crystal & symmetry & case & functional & remark & result & observed \\
\hline
Al$_2$BaO$_6$Zr & R32, No. 155 & - & r²SCAN+D3(BJ)-ATM & - & formation enthalpy -3.20 eV atom⁻¹ & - \\
orthorhombic PdSi & - & - & MACE-MPA-0 (machine-learned potential) & - & mean atomic volume 14.7 Å³/atom & volume 14.51 Å³/atom (diffraction) \\
HfN$_4$Nb$_2$Ti & P2/m, No. 10 & +1.5% (001) biaxial strain & LAK & - & mean atomic volume 11.1 Å³/atom & - \\
Br$_2$ClCsPb & P4/mmm, No. 123 & +1% (110) biaxial strain & AM05 & - & total energy per atom referenced to zero strain 0.962 meV/atom; average in-plane stress (tensile positive) 0.380 GPa & - \\
trigonal Se & P3221 & - & PBE+D3(BJ) & - & cell length a 4.042 Å; lattice parameter c 5.132 Å; density 5.419 g/cc; mean nearest-neighbour (NN) spacing 2.445 Å; closest interatomic contact involving selenium 2.445 Å & a = 4.366, c = 4.959 Å (grey hexagonal), density 4.82 g/cm³ (298 K) \\
MgCd2ZnTe4 & Cm & - & HSE06@PBE & - & theoretical minimum direct band gap 1.728 eV & - \\
ScAl3N4 & P-43m & on the lattice of GaAl3N4 & rVV10 & - & orientationally averaged effective hole mass (harmonic average) 1.984 m0 & - \\
AlB$_3$N$_4$ & P3m1, No. 156 & +1% (11$\bar{2}$0) biaxial strain & PBE & - & orientationally averaged effective hole mass (harmonic average) 0.955 m0; total energy per atom referenced to zero strain 2.922 meV/atom; average in-plane stress (tensile positive) 7.426 GPa & - \\
Ba2MnHgS4 & P4/mmm & spins ferromagnetic & PBE & - & net magnetic moment μ 0.53 μB per atom & - \\
B$_5$GaN$_3$P$_3$ & P3m1, No. 156 & at a pressure of 3 GPa & r²SCAN+D3(BJ) & - & electronic DOS in a window of about ±0.4 eV centered on the Fermi energy 0.092 states/eV per atom & - \\
Hf$_3$N$_7$Zr$_4$ & Immm, No. 71 & - & vdW-DF2 & - & electronic DOS in a window of about ±0.4 eV centered on the Fermi energy 0.318 states/eV per atom & - \\
Mn2CoPdNi4 & Pmmm & - & MACE-MPA-0 (machine-learned potential) & - & bulk elastic modulus 175 GPa & - \\
O$_5$Se$_4$W$_3$ & Amm2, No. 38 & - & rev-vdW-DF2 & - & density 5.859 g/cc; mean nearest-neighbour (NN) spacing 2.030 Å; cell length a 3.767 Å; unit-cell edge length b 7.576 Å; lattice parameter c 18.82 Å; average distance from the Se site to its first coordination shell 2.414 Å & - \\
MgN$_2$Sn & I$\bar{4}$2d, No. 122 & - & PBE & - & mean atomic volume 14.3 Å³/atom & - \\
Al$_3$As$_7$Ga$_4$ & R3m, No. 160 & ordered R3m structure with 43% unlike-atom pairs & LAK & doubtful: it includes the strain energy of another functional's geometry & relative energy vs. the R3m ordering with 14% heteroatomic pairs 0.844 meV/atom & - \\
Ga5As4Sb & Imm2 & +0.5% biaxial strain in the (010) plane & PBEsol & - & cell length a 4.094 Å; unit-cell edge length b 20.29 Å; lattice parameter c 5.768 Å; density 5.338 g/cc; mean nearest-neighbour (NN) spacing 2.471 Å; distance from arsenic to the closest atom in its first coordination shell 2.452 Å & - \\
B1 AsY & - & - & MACE-MPA-0 (machine-learned potential) & without LO-TO splitting & highest-frequency Γ mode without LO–TO splitting 165 cm⁻¹ & - \\
AgHgO & P4/mmm & - & PBE & - & elastic stiffness coefficient c$_{44}$ -1.63 GPa & - \\
CdI2-type I$_2$Mn & - & at a pressure of 8 GPa & HSE06 & not the ground state & net magnetic moment μ 1.67 μB per atom & - \\
CoFe$_5$NiPt & P4/mmm, No. 123 & under uniaxial strain of +0.8% in the [010] direction & PBE & - & theoretical bandgap energy 0.00 eV & - \\
O$_2$Ti & P4$_2$/nmc, No. 137 & at a pressure of 4 GPa & PBEsol+U & - & mean atomic volume 9.5 Å³/atom & O2Ti (P42/mnm) at ambient pressure: volume 10.41 Å³/atom (diffraction) \\
Hf$_2$S$_6$Ti & C2/m, No. 12 & - & r²SCAN+D3(BJ) & - & cell length a 18.45 Å; unit-cell edge length b 3.556 Å; lattice parameter c 5.802 Å; density 5.211 g/cc; mean nearest-neighbour (NN) spacing 2.474 Å; cell angle beta (conventional cell) 90.08 degrees & - \\
Sb$_2$SeTe$_2$ & - & 2D slab & PBEsol & doubtful & E$_{vac}$ − E$_{CBM}$ 4.15 eV & - \\
Fe$_7$Mn & P2/m, No. 10 & +3% (001) biaxial strain & PET-OMat-S (machine-learned potential) & - & total energy per atom referenced to zero strain 17.14 meV/atom; average in-plane stress (tensile positive) 7.710 GPa & - \\
AlCl3 & - & atomically thin sheet, biaxial in-plane strain ε = -2% & r2SCAN & - & mean nearest-neighbour (NN) spacing 2.309 Å; separation of the outermost nuclei along the surface normal 2.669 Å; distance from chlorine to the closest atom in its first coordination shell 2.309 Å; longest center-to-vertex distance in the Cl coordination polyhedron 2.309 Å & - \\
MoS$_4$W & P$\bar{3}$m1, No. 164 & -0.5% (0001) biaxial strain & PBE+D3(BJ) & - & relative change in the (0001) interplanar spacing 0.168 % & - \\
Au$_2$Ca$_3$HgSr$_3$Zn & Amm2, No. 38 & +2.4% (001) biaxial strain & PBEsol & - & mean atomic volume 30.7 Å³/atom & - \\
Y5Si3Ge & P63/mcm & - & PET-MAD-S 1.6 (machine-learned potential) & - & lowest q = 0 optical phonon frequency ν$_{opt}$ (minus sign if imaginary) 64.42 cm⁻¹ & - \\
AuC$_{12}$ & - & 2D slab & PBE & - & electronic DOS in a window of about ±0.2 eV centered on the Fermi energy 0.101 states/eV per atom & - \\
Mo$_2$Se$_3$Te & P3m1, No. 156 & - & HSE06@PBE & - & theoretical bandgap energy 1.15 eV & Mo2Se3Te (alloy, P63/mmc): optical gap 1.42 eV (1 layer, photoluminescence peak) \\
zinc-blende GaSb & - & under uniaxial strain of -0.75% in the [110] direction & PET-MAD-S 1.6 (machine-learned potential) & - & mean atomic volume 28.8 Å³/atom & - \\
Al2S3 & P61 & at 2 GPa & HSE06@PBE & - & theoretical minimum direct band gap 4.318 eV & Al2S3 (α, P61) at ambient pressure: band gap 4.1 eV (300 K) \\